{"formula": "Li2TaNbO6", "sg": "P4/mmm", "xc": "DFT-PBEsol", "remark": "without LO-TO splitting", "ω_max(Γ) [cm⁻¹]": 910}
{"formula": "La₂NiCdSb₄", "sg": "P-4m2", "xc": "DFT-PBE", "V/N [A^3/atom]": 26.2}
{"formula": "Na4CaCS", "sg": "P-6m2", "case": "+1.5% shear strain between [11-20] and [0001]", "xc": "CHGNet 0.3.0 (machine-learned potential)", "remark": "doubtful: it relaxed to a cell whose proportions differ from the given one's by over 8%", "strain energy [meV per atom]": 0.239, "shear stress component [GPa]": 0.212}
{"formula": "zirconium disulfide (ZrS₂)", "sg": "P2₁/c", "xc": "DFT (LDA)", "V/N [A^3/atom]": 19.2}
{"formula": "δ-tungsten mononitride", "sg": "P-6m2", "case": "-2.25% biaxial strain in the (0001) plane, other dimensions held", "xc": "DFT-PBEsol", "N(E) within ~0.2 eV of EF [states/eV per atom]": 0.473, "average vF [10⁵ m/s]": 7.613, "strain energy [meV per atom]": 30.10, "half-trace of the in-plane stress tensor (compression negative) [GPa]": -22.21}
{"formula": "ZnSiO3", "sg": "Ibam", "case": "-0.75% uniaxial strain along [100]", "xc": "DFT-PBEsol", "me* [mₑ]": 0.46}
{"formula": "tantalum pentoxide (Ta₂O₅)", "sg": "Cmmm", "case": "+3% uniaxial strain along [100]", "xc": "PET-OMAD-S (machine-learned potential)", "V/N [A^3/atom]": 14.0, "lab value": "unstrained Ta2O5 (Pmmm): volume 12.73 Å³/atom (diffraction)"}
{"formula": "Pd3Ni4", "sg": "R-3m", "case": "no spin", "xc": "DFT-PBE", "remark": "doubtful: it includes the strain energy of another functional's geometry", "E − E(FM start) [meV per Ni atom]": 88.05}
{"formula": "copper sulfate (CuSO₄)", "sg": "F-43m", "xc": "PBE+D3(BJ)", "E_f [eV atom⁻¹]": -0.91, "lab value": "CuSO4 (chalcocyanite, Pnma): formation enthalpy -184.36 kcal/mol"}
{"formula": "1T-platinum disulfide", "sg": "P-3m1", "case": "-1.2% biaxial strain in the (0001) plane", "xc": "rev-vdW-DF2", "frequency of the lowest Γ-point optical mode (negative values denote imaginary frequencies) [cm⁻¹]": 292.0}
{"formula": "GaAl₂Sb₂As", "sg": "P3m1", "case": "+3% biaxial strain in the (10-10) plane", "xc": "PET-OMAD-S (machine-learned potential)", "strain energy [meV per atom]": 15.29, "half-trace of the in-plane stress tensor (compression negative) [GPa]": 2.975}
{"formula": "Ga₆AlSb₇", "sg": "R3m", "case": "+1.6% uniaxial strain along [0001]", "xc": "PET-OMat-S (machine-learned potential)", "strain energy [meV per atom]": 2.021, "uniaxial stress (+ tensile, − compressive) [GPa]": 1.343}
{"formula": "ferroelectric sodium nitrite", "case": "+1.6% uniaxial strain along [001], other dimensions held", "xc": "BLYP+D3(BJ)", "strain energy [meV per atom]": 0.820, "uniaxial stress (+ tensile, − compressive) [GPa]": 1.267}
{"formula": "Re₂O₄Cl₅", "sg": "P1", "case": "+0.75% biaxial strain in the (001) plane", "xc": "HSE06@PBE", "total magnetic moment per atom [μ_B/atom]": 0.09}
{"formula": "magnesium germanium nitride (MgGeN₂)", "sg": "R-3m", "xc": "PET-OMat-S+D3(BJ) (machine-learned potential)", "second-order elastic constant C44 [GPa]": 128.3, "Voigt-Reuss-Hill Poisson ratio ν_VRH": 0.165, "polycrystalline longitudinal sound velocity [km/s]": 8.369, "aggregate shear-wave velocity VS [km/s]": 5.301, "ΘD (elastic) [K]": 822.2}
{"formula": "Ca₃LaTaAl₃O₁₂", "sg": "Amm2", "xc": "DFT-PBEsol", "E_f [eV atom⁻¹]": -3.09}
{"formula": "Y₃Sc₂InN₆", "sg": "P3m1", "xc": "DFT-r2SCAN", "ΘD (elastic) [K]": 633.3}
{"formula": "hafnium disulfide (HfS₂)", "sg": "P6₃mc", "xc": "DFT (LDA)", "E_f [eV atom⁻¹]": -1.78}
{"formula": "NbS₂I₂", "case": "freestanding sheet", "xc": "DFT-r2SCAN", "average in-plane Young's modulus of the sheet [N/m]": 41.75}
{"formula": "ordered NaReAs₀.₅P₀.₅", "sg": "P4mm", "xc": "PW91", "E_f [eV atom⁻¹]": -0.16}
{"formula": "ZrTaNb₂N₄", "sg": "Pmm2", "case": "-3% biaxial strain in the (001) plane, other dimensions held", "xc": "DFT-r2SCAN", "average nearest-neighbour interatomic distance [Å]": 2.164, "shortest Ta–neighbor distance in the first coordination shell [Å]": 2.176, "longest Ta–neighbour distance in the first coordination sphere [Å]": 2.189}
{"formula": "vanadium nitride (VN)", "sg": "P6₃/mmc", "xc": "DFT-PBE", "N(E) within ~0.2 eV of EF [states/eV per atom]": 0.388}
{"formula": "RbPb₂I₅", "sg": "I4/mcm", "case": "+2.25% biaxial strain in the (110) plane", "xc": "PET-MAD-S 1.6 (machine-learned potential)", "strain energy [meV per atom]": 3.558, "half-trace of the in-plane stress tensor (compression negative) [GPa]": 0.585}
{"formula": "SnBiSbS₄", "sg": "R3m", "xc": "DFT (LDA)", "V/N [A^3/atom]": 23.4}
{"formula": "GeSnSeTe", "sg": "R3m", "xc": "DFT-PBE", "V/N [A^3/atom]": 28.3}
{"formula": "ordered Ta₀.₅Nb₀.₅N", "sg": "Imm2", "xc": "DFT-PBEsol", "me* [mₑ]": 0.45}
{"formula": "ZrSnO₄", "sg": "C2", "case": "+1.5% biaxial strain in the (001) plane, other dimensions held", "xc": "MACE-MPA-0+D3(BJ) (machine-learned potential)", "strain energy [meV per atom]": 1.019, "half-trace of the in-plane stress tensor (compression negative) [GPa]": 0.460}
{"formula": "HfZrNb2O8", "sg": "P2", "xc": "MACE-MPA-0 (machine-learned potential)", "V/N [A^3/atom]": 12.5}
{"formula": "TiSiN₂O", "sg": "Cc", "xc": "SevenNet-0+D3(BJ) (machine-learned potential)", "arithmetic mean of the Voigt and Reuss shear moduli [GPa]": 38.88, "Hill Young's modulus EH [GPa]": 101.4, "Voigt-Reuss-Hill Poisson ratio ν_VRH": 0.304, "polycrystalline longitudinal sound velocity [km/s]": 6.998, "aggregate shear-wave velocity VS [km/s]": 3.716, "ΘD (elastic) [K]": 511.1}
{"formula": "TeI", "case": "sheet, +0.75% biaxial strain in its plane", "xc": "HSE06@PBE", "ionization potential (IP) [eV]": 5.86}
{"formula": "Ga4N", "sg": "Pm-3m", "xc": "DFT-PBE", "N(E) within ~0.2 eV of EF [states/eV per atom]": 0.480}
{"formula": "SrLuCuS₃", "sg": "Cmcm", "case": "-1.5% biaxial strain in the (001) plane", "xc": "PET-OMAD-S (machine-learned potential)", "V/N [A^3/atom]": 20.0, "lab value": "unstrained SrLuCuS3 (Cmcm): volume 21.15 Å³/atom (298 K, diffraction)"}